L12 Pt₃Ga (space group #221); PBEsol; cell volume per atom 14.7 Å³ per atom; vs expt.: Pt3Ga (P4/mbm): volume = 14.76 Å³/atom (diffraction)
Rb₂Li₂SiO₄ (space group #12); r2SCAN; wavenumber of the lowest-lying optical phonon at the Brillouin zone centre (negative if imaginary) -261.0 1/cm; average high-frequency dielectric constant 3.210; polarization-averaged long-wavelength refractive index 1.792
Be₂HgZnSe₄ (space group #156); HSE06; formation enthalpy -0.66 eV atom⁻¹
Ga₃As₂Sb (space group #186); PET-OMat-S (machine-learned potential); formation enthalpy -0.23 eV atom⁻¹
Rb₂AuBr (space group #63); HSE06; calculated energy gap 0.81 eV
Cs₂PbCl₃I (space group #107); PBEsol; effective mass of electrons 0.32 m_0
Ba2CdAl2O6 (space group C2/m); PBEsol+D3(BJ); calculated energy gap 2.03 eV
Ba2BiTaO6 (space group R-3), -1% biaxial strain in the (10-10) plane; PET-OMat-S (machine-learned potential); E_strained − E_unstrained 1.349 meV/atom; direction-averaged in-plane stress σ_ip (positive for tension) -1.683 GPa
Sr4Ag2N (space group I4/mmm); r2SCAN; mass per unit volume 4.474 g/cm^3; average distance from each atom to its closest neighbor 2.784 Å; a-axis length 5.167 Å; c-axis length 16.13 Å; mean distance d_avg of the 9 nearest atoms from the Ag site 3.502 Å
osmium(VIII) oxide (space group #121), pressurized to 4 GPa; rVV10; cell volume per atom 13.4 Å³ per atom; vs expt.: OsO4 (C2) at ambient pressure: volume = 16.43 Å³/atom (diffraction)
IrCu (space group P4/nmm); r2SCAN; mass per unit volume 16.31 g/cm^3; average distance from each atom to its closest neighbor 2.567 Å; a-axis length 2.726 Å; c-axis length 7.010 Å; mean distance d_avg of the 12 nearest atoms from the Ir site 2.672 Å
HfZr₂C₃ (space group #156); HSE06; cell volume per atom 16.2 Å³ per atom
CsRbHfCl₆ (space group #216); r2SCAN+D3(BJ)-ATM (remark: doubtful); m_h* (harmonic average over directions) 1.748 m_0
MgSiPSb (space group #24), keeping the MgSiPAs lattice; BEEF-vdW; calculated minimum vertical band gap 0.660 eV
In6AlAs6Sb (space group R3m), at 1 GPa; r2SCAN; cell volume per atom 28.1 Å³ per atom
Fe₂Zn₂OS₃ (space group #21); PBEsol; cell volume per atom 15.7 Å³ per atom
Hf₆Ag₅Au (space group #35); PET-OMat-S (machine-learned potential); K_0 116 GPa
RbZn2BO3Br2 (space group R32); PBEsol0; calculated minimum vertical band gap 6.011 eV; vs expt.: optical gap = 5.79 eV (UV absorption edge)
In₃BP₂As₂ (space group #38); HSE06; calculated minimum vertical band gap 0.169 eV
Ga3Al2PAs4 (space group R3m), -1.6% uniaxial strain along [11-20]; PET-OMat-S+D3(BJ) (machine-learned potential) (remark: without LO-TO splitting); highest optical phonon frequency at Γ 384 1/cm
TaPt (space group #63); r2SCAN; formation enthalpy -0.60 eV atom⁻¹
InGa5As6 (space group R3); PET-MAD-S 1.6 (machine-learned potential); G_Hill 37.40 GPa; E_Hill 93.26 GPa; second-order elastic constant C11 116.2 GPa; second-order elastic constant C12 40.92 GPa; second-order elastic constant C13 25.45 GPa; second-order elastic constant C33 136.5 GPa
RbMgH2F (space group P4/mmm), +2.25% uniaxial strain along [110]; r2SCAN; mean transverse normal strain -0.251 %
La₃O₄Cl (space group #123); SG4; wavenumber of the lowest-lying optical phonon at the Brillouin zone centre (negative if imaginary) -38.45 1/cm; average high-frequency dielectric constant 4.302; polarization-averaged long-wavelength refractive index 2.074; birefringence Δn (n_e − n_o) -0.179
Zr₂HgN (space group #63); vdW-DF3-opt1; density of states within about 0.2 eV of the Fermi energy 0.529 states/eV per atom
BeSe (space group P4/nmm), -1% uniaxial strain along [100]; LDA; wavenumber of the lowest-lying optical phonon at the Brillouin zone centre (negative if imaginary) 131.6 1/cm
SrBi₂O₄ (space group #12); PBEsol (remark: without LO-TO splitting); highest optical phonon frequency at Γ 490 1/cm
CoRu3 (space group C2/m); PBEsol+SOC; density of states within about 0.2 eV of the Fermi energy 1.161 states/eV per atom
AuIn3Sb2Te2 (space group P-4m2); r2SCAN (remark: without LO-TO splitting); highest optical phonon frequency at Γ 179 1/cm
Ta₂W₃Ru₂ (space group #166); PBEsol; cell volume per atom 15.6 Å³ per atom
Ca₂CuIn (space group #123); PBEsol; K_0 40 GPa
MoNi₂Al (space group #123), strained +3% in shear between [110] and [001]; r2SCAN (remark: without LO-TO splitting); highest optical phonon frequency at Γ 345 1/cm